Computed values

AK13 gives ScAlO<sub>3</sub> perovskite (space group Pnma) a theoretical widest band gap in the vicinity of the Fermi level of 5.150 eV and a theoretical HOMO-LUMO gap of 5.150 eV. DFT-PBEsol gives a Mn-for-Li substitution (Mn<sub>Li</sub>) in LiH<sub>2</sub>AsOF<sub>6</sub> (space group Imma) (substitution level 1/4) (remark: doubtful) a theoretical widest band gap in the vicinity of the Fermi level of 0.751 eV. DFT-r2SCAN predicts that Ir substituting for Ta (site 2 of 2) in SrTa4O11 (space group P6322) (1 in 8) has a theoretical widest band gap in the vicinity of the Fermi level of 1.712 eV and a theoretical HOMO-LUMO gap of 1.044 eV. r²SCAN+rVV10 gives Bi<sub>4</sub>Si<sub>3</sub>O<sub>12</sub> (space group I-43d) a theoretical widest band gap in the vicinity of the Fermi level of 4.553 eV and a theoretical HOMO-LUMO gap of 4.553 eV. In experiments on Bi4Si3O12 (I-43d), the optical gap is 4.35 eV (single crystal, transmission cut-off wavelength). DFT-HSE06 predicts that Sb substituting for Se (4-fold site) in RbAgSe3 (space group C2/c) (1 in 18) has a theoretical widest band gap in the vicinity of the Fermi level of 1.114 eV, a theoretical HOMO-LUMO gap of 1.114 eV, a total magnetic moment per cell of 1 Bohr magnetons and a largest atomic spin magnetic moment of 0.464 Bohr magnetons. DFT-HSE06 predicts that S substituting for O (site 4 of 6) in In2CrMnO6 (space group P1) (1 in 18) has a theoretical widest band gap in the vicinity of the Fermi level of 2.049 eV, a theoretical HOMO-LUMO gap of 2.049 eV, a total magnetic moment per cell of 21 Bohr magnetons and a largest atomic spin magnetic moment of 3.528 Bohr magnetons. WC gives MgTlF<sub>3</sub> fluoroperovskite a theoretical widest band gap in the vicinity of the Fermi level of 3.992 eV and a theoretical HOMO-LUMO gap of 3.992 eV. DFT-HSE06 gives SnGe3Te4 (space group R3m) a theoretical widest band gap in the vicinity of the Fermi level of 0.312 eV and a theoretical HOMO-LUMO gap of 0.312 eV. HISS gives RbLi2InCl6 (space group R-3) a theoretical widest band gap in the vicinity of the Fermi level of 6.113 eV and a theoretical HOMO-LUMO gap of 6.113 eV. B3PW91 gives a neutral Zn-on-U antisite in Ba2UZnO6 (space group Fm-3m) (40-atom cell) a theoretical widest band gap in the vicinity of the Fermi level of 2.520 eV and a theoretical HOMO-LUMO gap of 0.000 eV. DFT-r2SCAN predicts that a Si-for-P substitution (Si<sub>P</sub>) in MgCuP (space group P4/nmm) (Si doping level: 6.25%) has a theoretical widest band gap in the vicinity of the Fermi level of 0.314 eV and a theoretical HOMO-LUMO gap of 0.000 eV. DFT-HSE06 predicts that K<sub>2</sub>Ti<sub>2</sub>O<sub>5</sub> (space group C2/m) has a theoretical widest band gap in the vicinity of the Fermi level of 5.183 eV and a theoretical HOMO-LUMO gap of 5.183 eV. DFT-PBEsol predicts that a Hf-for-Y substitution (Hf<sub>Y</sub>) in YAgSe<sub>2</sub> (space group P2<sub>1</sub>2<sub>1</sub>2<sub>1</sub>) (substitution level 1/8) has a theoretical widest band gap in the vicinity of the Fermi level of 0.771 eV and a theoretical HOMO-LUMO gap of 0.000 eV. DFT-HSE06 predicts that a Br-for-O substitution (Br<sub>O</sub>) (site 1 of 5) in triclinic CaGe<sub>2</sub>O<sub>5</sub> (substitution level 1/20) (remark: doubtful: a missing or small moment may come from starting with too little spin, or none) has a theoretical widest band gap in the vicinity of the Fermi level of 3.365 eV and a theoretical HOMO-LUMO gap of 0.000 eV. DFT-r2SCAN gives a Ni-for-Mg substitution (Ni<sub>Mg</sub>) in MgVO<sub>3</sub> (space group Cmcm) (substitution level 1/6) a theoretical widest band gap in the vicinity of the Fermi level of 0.915 eV and a theoretical HOMO-LUMO gap of 0.915 eV. DFT-r2SCAN predicts that Cl substituting for S (site 1 of 2) in Ge4SSe3 (space group Pm) (1 in 4) has a theoretical widest band gap in the vicinity of the Fermi level of 0.917 eV and a theoretical HOMO-LUMO gap of 0.000 eV. In experiments on GeS0.25Se0.75 (alloy, Pnma), the band gap is 1.27 eV (nanostructure, diffuse reflectance). Hartree-Fock predicts that a neutral S vacancy defect (Vac<sub>S</sub>) (site 2 of 3) in TiSn<sub>3</sub>S<sub>7</sub>Se (space group R3m) (24-atom host supercell) has a theoretical widest band gap in the vicinity of the Fermi level of 5.616 eV and a theoretical HOMO-LUMO gap of 5.616 eV. r²SCAN+rVV10 gives a neutral Pb vacancy defect (Vac<sub>Pb</sub>) in Sr<sub>3</sub>PbTe<sub>4</sub> (space group P4/mmm) (32-atom host supercell) a theoretical widest band gap in the vicinity of the Fermi level of 1.604 eV and a theoretical HOMO-LUMO gap of 0.090 eV. HSE06+D3(BJ) predicts that a neutral S vacancy (site 3 of 7) in Mo4S7Te (space group P3m1) (36-atom cell) has a theoretical widest band gap in the vicinity of the Fermi level of 0.227 eV and a theoretical HOMO-LUMO gap of 0.227 eV. DFT-r2SCAN gives Al6PAs5 (space group C222) a theoretical widest band gap in the vicinity of the Fermi level of 1.738 eV and a theoretical HOMO-LUMO gap of 1.738 eV. DFT (LDA) gives a neutral I interstitial in RbZnI3 (space group C2/m) (30-atom cell) a theoretical widest band gap in the vicinity of the Fermi level of 1.930 eV and a theoretical HOMO-LUMO gap of 0.391 eV. DFT-HSE06 predicts that Te substituting for As in Al3AsSb2 (space group I-4m2) (1 in 9) has a theoretical widest band gap in the vicinity of the Fermi level of 1.617 eV and a theoretical HOMO-LUMO gap of 0.000 eV. RS-DDH gives a Cd-for-Ga substitution (Cd<sub>Ga</sub>) (6-fold site) in alpha-Ga<sub>4</sub>GeO<sub>8</sub> (space group C2/m) (substitution level 1/8) a theoretical widest band gap in the vicinity of the Fermi level of 2.547 eV, a theoretical HOMO-LUMO gap of 1.472 eV, a total magnetic moment per cell of 1 Bohr magnetons and a largest atomic spin magnetic moment of 0.286 Bohr magnetons. DD-r²SCANH gives AgP<sub>2</sub>BiS<sub>6</sub> (space group P-1) a theoretical widest band gap in the vicinity of the Fermi level of 2.206 eV and a theoretical HOMO-LUMO gap of 2.206 eV. As measured, it has a band gap of 1.7 eV (powder, 295 K, diffuse reflectance). DFT-HSE06 predicts that neutral antisite Cd on the Sr sublattice (Cd<sub>Sr</sub>) in Rb<sub>2</sub>SrCdAs<sub>2</sub> (space group P-4m2) (24-atom host supercell) has a theoretical widest band gap in the vicinity of the Fermi level of 0.930 eV and a theoretical HOMO-LUMO gap of 0.930 eV. r²SCAN0 gives Bi3Sb3S2Te7 (space group P1) a theoretical widest band gap in the vicinity of the Fermi level of 1.376 eV and a theoretical HOMO-LUMO gap of 1.376 eV. mBEEF predicts that a Bi-for-Se substitution (Bi<sub>Se</sub>) (site 1 of 2) in HfZr<sub>3</sub>S<sub>6</sub>Se<sub>2</sub> (space group Cm) (Bi doping level: 25%) has a theoretical widest band gap in the vicinity of the Fermi level of 0.436 eV and a theoretical HOMO-LUMO gap of 0.000 eV. DFT-r2SCAN predicts that the neutral H interstitial (H<sub>i</sub>) in Fr<sub>2</sub>LuAgBr<sub>6</sub> (space group Fm-3m) (30-atom host supercell) has a theoretical widest band gap in the vicinity of the Fermi level of 2.901 eV and a theoretical HOMO-LUMO gap of 2.901 eV. M05 gives Ni substituting for Ge in ZrGeO4 (space group I41/a) (1 in 4) (remark: doubtful: the run may have ended in a false, metastable or unconverged electronic or spin state) a theoretical widest band gap in the vicinity of the Fermi level of 3.175 eV, a total magnetic moment per cell of 2 Bohr magnetons and a largest atomic spin magnetic moment of 1.576 Bohr magnetons. optB88-vdW gives a neutral Se vacancy defect (Vac<sub>Se</sub>) (next to 3 Cd and 1 Mg) in Mg<sub>2</sub>Cd<sub>3</sub>SSe<sub>4</sub> (space group Imm2) (30-atom host supercell) a theoretical widest band gap in the vicinity of the Fermi level of 1.633 eV and a theoretical HOMO-LUMO gap of 1.633 eV. DFT (LDA) predicts that wolframite-type ScNbO<sub>4</sub> (space group P2/c) has a theoretical widest band gap in the vicinity of the Fermi level of 3.549 eV and a theoretical HOMO-LUMO gap of 3.549 eV. When it is measured, the optical gap is 4.8 eV (from a fit with excitons, not a Tauc plot, at room temperature, by diffuse reflectance, on a powder). DFT (LDA) predicts that Bi<sub>4</sub>Sb<sub>2</sub>S<sub>2</sub>Te<sub>7</sub> (space group P1) has a theoretical widest band gap in the vicinity of the Fermi level of 0.249 eV and a theoretical HOMO-LUMO gap of 0.249 eV.